{"formula": "Fe₂Co₂Ni intermetallic", "sg": "R3m", "xc": "r2SCAN", "near-Fermi-level density of states (DOS, window half-width ≈ 0.2 eV) [states/eV per atom]": 0.708, "spin polarization near the Fermi level [%]": -64.39, "highest spin moment of any atom [μ_B]": 2.753}
{"formula": "InGaAlP₃ (indium gallium aluminum phosphide)", "sg": "P3m1", "xc": "PBEsol", "remark": "without LO-TO splitting", "highest Γ-point phonon frequency [cm^-1]": 435}
{"formula": "Sn4C9Si3", "sg": "P3m1", "case": "+0.8% biaxial strain in the (0001) plane", "xc": "rVV10", "a [Å]": 3.015, "c-axis length [Å]": 27.52, "volumetric mass density [g/cc]": 5.115, "average nearest-neighbor distance ⟨dNN⟩ [Å]": 1.885, "smallest first-neighbour distance of silicon [Å]": 1.851, "longest Si bond length in the first coordination shell [Å]": 1.955}
{"formula": "marcasite-type ruthenium diphosphide", "xc": "PBE", "volume per atom [A^3/atom]": 14.7, "measured": "volume = 14.42 Å³/atom (diffraction)"}
{"formula": "tetragonal BaTiO3", "sg": "P4mm", "case": "+2% biaxial strain in the (110) plane", "xc": "MACE-MPA-0+D3(BJ) (machine-learned potential)", "lowest ω_opt(Γ) (< 0 if imaginary) [cm^-1]": -171.4}
{"formula": "Ba₂SrSn₃O₉ (barium strontium tin oxide)", "sg": "P4/mmm", "xc": "PET-MAD-S 1.6+D3(BJ) (machine-learned potential)", "volume per atom [A^3/atom]": 13.7}
{"formula": "ordered CrI₀.₅Br₂.₅", "case": "freestanding sheet", "xc": "r2SCAN+rVV10", "remark": "doubtful", "ionisation energy [eV]": 6.70}
{"formula": "tantalum ditelluride", "case": "freestanding sheet, +3% biaxial strain in its plane", "xc": "PBE", "remark": "without LO-TO splitting", "highest Γ-point phonon frequency [cm^-1]": 188}
{"formula": "Ti4O5", "sg": "I4/m", "case": "at 6 GPa", "xc": "rSCAN", "near-Fermi-level density of states (DOS, window half-width ≈ 0.2 eV) [states/eV per atom]": 0.418}
{"formula": "La2V2O9", "sg": "C2/m", "case": "on the lattice of La2Ta2O9", "xc": "r2SCAN+rVV10", "near-Fermi-level density of states (DOS, window half-width ≈ 0.4 eV) [states/eV per atom]": 0.106}
{"formula": "MnFePt₆ intermetallic", "sg": "P4/mmm", "xc": "PBEsol", "net spin moment [μB/atom]": 1.10}
{"formula": "MnMoCN", "sg": "P-6m2", "case": "+3.38% shear strain between [0001] and [1-100]", "xc": "PBEsol", "average nearest-neighbor distance ⟨dNN⟩ [Å]": 2.043, "smallest first-neighbour distance of nitrogen [Å]": 2.038, "longest N bond length in the first coordination shell [Å]": 2.174}
{"formula": "NaLiMg₂F₆ (sodium lithium magnesium fluoride)", "sg": "Amm2", "case": "at 5 GPa", "xc": "HSE06@PBE", "computed band gap Eg [eV]": 9.85}
{"formula": "θ-aluminum oxide", "sg": "C2/m", "xc": "HSE06@PBE", "computed band gap Eg [eV]": 6.38, "measured": "band gap = 7.4 eV (θ)"}
{"formula": "GeSi₂", "sg": "I4̄m2", "case": "+1% uniaxial strain along [001]", "xc": "PBEsol", "hole conductivity effective mass (directional harmonic mean) [mₑ]": 0.167, "ΔE vs. the undeformed cell [meV per atom]": 0.725, "uniaxial stress (tension positive) [GPa]": 1.126}
{"formula": "ScMn₃Ga₇ intermetallic", "sg": "C2", "xc": "PBE", "net spin moment [μB/atom]": 0.44}